DFT results

According to DFT-PBEsol, In$_{4}$Al$_{2}$NSb$_{5}$ (Pm) has a V/N of 28.9 A^3/atom. At the mBEEF level, V$_{5}$Ru$_{2}$Fe (I4/mmm) (+2% uniaxial strain along [001]) shows a calculated energy gap of 0.00 eV. At the PET-OMAD-S (machine-learned potential) level, Pb2Sn2S3Se (R-3m) shows a stiffness matrix element C44 of 45.68 GPa, a ν$_{H}$ of 0.299, an isotropic aggregate V$_{P}$ of 3.551 km/s, a polycrystalline transverse sound velocity of 1.901 km/s and a Θ$_{D}$ (elastic) of 215.2 K. At the SevenNet-0 (machine-learned potential) level, IrNi5 (Cmmm) shows a VRH shear modulus G of 70.41 GPa, a Hill-averaged Young's modulus of 192.5 GPa, a ν$_{H}$ of 0.367, an isotropic aggregate V$_{P}$ of 5.348 km/s, a polycrystalline transverse sound velocity of 2.453 km/s and a Θ$_{D}$ (elastic) of 364.7 K. According to DFT-PBEsol, PuSn$_{3}$ (Pm-3m) (remark: not the ground state) has a V/N of 24.2 A^3/atom. As measured, it has a volume of 24.81 Å³/atom (diffraction). At the MACE-MPA-0 (machine-learned potential) level, Lu$_{2}$Ge$_{2}$O$_{7}$ (P4$_{3}$2$_{1}$2) shows a bulk modulus K of 145 GPa. According to EAM (force field), Ti5Al (Cmmm) (+0.8% biaxial strain in the (001) plane) has a strain energy per atom of 0.903 meV/atom and an average of the two in-plane principal stresses (tension taken as positive) of 1.025 GPa. At the r²SCAN0 level, GaAl2BN4 (P2/m) shows a calculated minimum direct energy gap of 4.669 eV. At the PBE0 level, anosovite-type Ta$_{3}$N$_{5}$ (+2.25% shear strain between [001] and [010]) (remark: doubtful: the step to a band edge, which was taken from another method's bands, may not hold here) shows a calculated energy gap of 2.89 eV. According to r²SCAN+D3(BJ), Mo3ZrS7Te (Pm) has a Zr-site bond length averaged over the 6 nearest neighbours of 2.529 Å. According to DFT-PBEsol, WP2 (Cmc21) (+6.75% shear strain between [001] and [100]) has an electronic DOS in a window of about ±0.2 eV centered on the Fermi energy of 0.180 states/eV per atom, a strain energy per atom of 33.42 meV/atom and a stress in shear of 10.76 GPa. According to DFT-PBEsol, HfZr$_{3}$VO$_{10}$ (R3m) has an electronic DOS in a window of about ±0.4 eV centered on the Fermi energy of 0.153 states/eV per atom, a spin polarization near the Fermi level of 99.98 % and a highest spin moment of any atom of 1.061 Bohr magnetons. At the DFT-PBEsol level, Ti$_{2}$PtAl$_{3}$ (P6$_{3}$/mmc) (+2% biaxial strain in the (0001) plane) shows a strain along the (0001) plane normal of -1.292 %. According to DFT-HSE06, Sr$_{6}$TeS$_{4}$Se (C2/m) (at 1 GPa) (remark: doubtful) has an effective mass of electrons of 0.39 m0. At the BEEF-vdW level, Lu$_{2}$Ni$_{2}$O$_{7}$ (Fd-3m) shows a ν$_{H}$ of 0.262, an isotropic aggregate V$_{P}$ of 6.292 km/s, a polycrystalline transverse sound velocity of 3.571 km/s and a Θ$_{D}$ (elastic) of 532.7 K. According to PBE0, Na$_{3}$CrF$_{6}$ (P-31c) has a net magnetization of 0.30 μB per atom. According to DFT-HSE06, TiNb$_{3}$B$_{4}$ (Pmm2) has a V/N of 11.1 A^3/atom. According to DFT-PBEsol, RuCuAl$_{2}$ (P4/mmm) has a bulk modulus K of 171 GPa. According to LAK, Mg$_{2}$Cu$_{4}$SiGeS$_{6}$Se$_{2}$ (Cm) has a calculated energy gap of 1.42 eV. At the DFT-PBEsol level, Sc6CoZn5 (Immm) shows a V/N of 17.4 A^3/atom. At the r²SCAN+D3(BJ) level, Sn$_{3}$S$_{3}$Se$_{2}$Te (P3m1) (+1.6% biaxial strain in the (0001) plane, other dimensions held) shows an average nearest-neighbour interatomic distance of 2.686 Å, a shortest Te–X distance (X in the first shell) of 2.899 Å and a largest Te–ligand distance in the first coordination shell of 2.899 Å. According to SCAN, Rh2Pt3 (R-3m) (remark: doubtful: it includes the strain energy of another functional's geometry) has an E$_{form}$ of -0.02 eV/atom. According to rVV10, C$_{20}$H$_{14}$F$_{4}$O$_{4}$ (P-1) (at 0.5 GPa) (remark: without LO-TO splitting) has a highest Γ-point phonon frequency of 3172 1/cm. According to DFT-PBEsol, Sc$_{5}$RhPd$_{4}$ (P4/mmm) (-2% biaxial strain in the (100) plane) (remark: doubtful) has a strain energy per atom of 7.733 meV/atom. According to revTPSS, VO$_{2}$ (P2$_{1}$/c) has an electronic DOS in a window of about ±0.4 eV centered on the Fermi energy of 0.366 states/eV per atom, a spin polarization near the Fermi level of 98.92 % and a highest spin moment of any atom of 1.030 Bohr magnetons. According to DSH, MgSn2O3 (C2/m) (-2% biaxial strain in the (001) plane) has a calculated minimum direct energy gap of 2.937 eV. At the vdW-DF2 level, V$_{2}$MoO$_{6}$ (P-31m) shows an E$_{form}$ of -2.55 eV/atom. According to DFT-PBEsol, CuCo2GaTe4 (I-42m) (remark: not the ground state; doubtful) has an E$_{form}$ of 0.01 eV/atom. According to HSEsol, Co2AlSi (Fm-3m) (spins alternating (110) planes) has a net magnetization of 0.00 μB per atom. According to DFT-PBEsol, Hf2RuPdAs2 (I-42d) has an E$_{form}$ of -0.76 eV/atom. At the DFT-HSE06 level, Zn$_{2}$GeSn$_{3}$O$_{6}$ (Cm) shows a V/N of 16.6 A^3/atom. According to SevenNet-0 (machine-learned potential), Eu$_{4}$GeSTe$_{4}$ (I4mm) (remark: without LO-TO splitting) has a highest Γ-point phonon frequency of 148 1/cm.